Simulation summary

YAuGe in P63mc | r²SCAN | volume: 20.9 Å^3/atom; vs experiment: volume = 20.52 Å³/atom (diffraction)
high-pressure orthorhombic FeP<sub>4</sub> | r²SCAN | volume: 14.1 Å^3/atom; vs experiment: volume = 14.13 Å³/atom (diffraction)
AgAsS2 in R-3 | r²SCAN+rVV10 | volume: 21.2 Å^3/atom; vs experiment: volume = 21.44 Å³/atom (diffraction)
LiSrAg<sub>2</sub> in P6<sub>3</sub>/mmc | r²SCAN | volume: 24.8 Å^3/atom
GeS in Cmc2<sub>1</sub> | r²SCAN+rVV10 | volume: 21.4 Å^3/atom; vs experiment: GeS (Pnma): volume = 20.54 Å³/atom (diffraction)
Cu<sub>3</sub>TaTe<sub>2</sub>S<sub>2</sub> in Cmm2 | r²SCAN | volume: 23.5 Å^3/atom
La<sub>4</sub>P<sub>2</sub>Br<sub>3</sub> in P-3m1 | vdW-DF-cx | volume: 29.4 Å^3/atom
Y<sub>5</sub>AlS<sub>4</sub> in I4/m | r²SCAN | volume: 22.4 Å^3/atom
MgZn2BeO4 in I-42m | r²SCAN | volume: 10.3 Å^3/atom
MnAs2S4 in C2/m | r²SCAN+rVV10 | volume: 21.2 Å^3/atom
312 MAX phase Ti<sub>3</sub>GeC<sub>2</sub> | r²SCAN | volume: 12.3 Å^3/atom
Ag2HgSnTe4 in #82 | r²SCAN | volume: 34.0 Å^3/atom
BaSc<sub>2</sub>(SO<sub>3</sub>)<sub>4</sub> in P-1 | r²SCANh | volume: 14.8 Å^3/atom
Sn<sub>2</sub>Se<sub>3</sub> in P-3m1 | rev-vdW-DF2 | volume: 26.4 Å^3/atom
BiAs3Te6 in R3m | HSE06+D3 | volume: 27.5 Å^3/atom
Lu<sub>3</sub>Sc in P6<sub>3</sub>/mmc | r²SCAN | volume: 28.2 Å^3/atom